Computed values

tetragonal Zn4AgAu5 (P4/mmm, #123), tin on the zinc site (8-fold site), substituted fraction x = 1/16 by r²SCAN => unit-cell parameter a 3.089 Å, c-axis lattice parameter 17.04 Å, average distance from the impurity site to the 8 nearest atoms 2.872 Å, relative change in volume per atom 1.747 %
tetragonal AlZn7Ba2 (P-4m2, #115), gold on the zinc site (site 4 of 5), with 14.3% gold by r²SCAN => unit-cell parameter a 4.495 Å, c-axis lattice parameter 10.99 Å, average distance from the impurity site to the 5 nearest atoms 2.688 Å, relative change in volume per atom 0.467 %
cubic Zn2Hg2OF6 (Fd-3m, #227) by r²SCAN => unit-cell parameter a 10.43 Å [experiment: a = 10.333 Å (diffraction)]
tetragonal Zn3Ni4Ge (I4/mmm, #139) by r²SCAN => unit-cell parameter a 3.839 Å, c-axis lattice parameter 12.71 Å, density 8.928 g/cm^3, mean nearest-neighbour distance 2.474 Å, minimum nearest-neighbour distance 2.465 Å
monoclinic GaIn2Sb3 (C2/m, #12) by r²SCAN (remark: doubtful: the k-mesh, or the interpolation on it, may be too coarse) => unit-cell parameter a 7.202 Å, unit-cell edge length b 12.74 Å, c-axis lattice parameter 4.212 Å
Hg3Zn3S2Se4 (P3m1), Sb substituting for Zn (site 2 of 3), 1 in 12 by r²SCAN => unit-cell parameter a 4.161 Å, c-axis lattice parameter 20.46 Å, average distance from the impurity site to the 4 nearest atoms 2.763 Å, relative change in volume per atom 2.690 %
CaZrFe4Si4 (P4/mmm) by GGA-PBEsol => unit-cell parameter a 3.858 Å, c-axis lattice parameter 9.471 Å
monoclinic Rb2Po3 (Cc, #9), barium on the rubidium site (site 2 of 2), substituted fraction x = 1/12 by r²SCAN => unit-cell parameter a 8.865 Å, unit-cell edge length b 11.58 Å, c-axis lattice parameter 8.556 Å, average distance from the impurity site to the 9 nearest atoms 3.796 Å, relative change in volume per atom -1.445 %